HSE06 predicts that Al2Ge2O7 (C2/m) has an atomic volume of 10.7 Å³ per atom. In the lab, Al2Ge2O7 (C2/c) shows a volume of 11.39 Å³/atom (diffraction).
PBEsol predicts that BaPdO3 (R-3) has an elastic constant C33 of 117.8 GPa, an elastic constant C44 of 40.05 GPa, a Poisson's ratio (Voigt–Reuss–Hill average) of 0.396, a v_L (polycrystal) of 4.576 km s⁻¹, a polycrystalline shear wave velocity of 1.902 km s⁻¹ and an elastic-constant Debye temperature T_D of 259.3 K.
PBEsol+DMFT predicts that Zr2VSe3Te3 (P3m1) has a long-time d-shell moment in the paramagnet (maximum over sites) of 1.415 μ_B, a largest instantaneous d-shell magnetic moment of 2.267 μ_B and a quasi-particle mass in units of the bare band mass of 2.284.
SevenNet-0 (machine-learned potential) predicts that TaAsO (P21/c, No. 14) (remark: doubtful: it relaxed to a cell whose proportions differ from the given one's by over 8%) has a heat of formation of -1.25 eV atom⁻¹.
PBEsol predicts that Ti2CaSrN4 (P4mm, No. 99) (remark: doubtful) has a mean electronic dielectric constant ε_∞ of 8.922 and a directionally averaged long-wavelength refractive index of 2.987.
PBEsol+SOC predicts that InGeCrF6 (P3, No. 143) (uniaxial strain ∥ [11-20]: +1.5%) has a magnetization M of 0.33 μB per atom.
PBEsol+DMFT gives TiHf2N3 (I4/mmm, No. 139) a long-time d-shell moment in the paramagnet (maximum over sites) of 0.164 μ_B, a largest instantaneous d-shell magnetic moment of 1.469 μ_B and a quasi-particle mass in units of the bare band mass of 1.154.
OFR2 gives PdFe4Zr (F-43m, No. 216) an atomic volume of 13.2 Å³ per atom.
PBEsol predicts that AlGa3BSb5 (R3m, No. 160) (remark: without LO-TO splitting) has a maximum zone-center phonon frequency (no LO-TO splitting) of 536 cm^-1.
HSE06 predicts that Pb4SnSe4Te (R3m, No. 160) (remark: doubtful: it includes the strain energy of another functional's geometry) has a heat of formation of -0.53 eV atom⁻¹.
WC gives MgSr2Ba (P4mm, No. 99) (at the lattice parameters of BaSr2Zn) a calculated E_gap of 0.00 eV.
r²SCAN gives HfSnO4 (C2/c) an atomic volume of 11.3 Å³ per atom.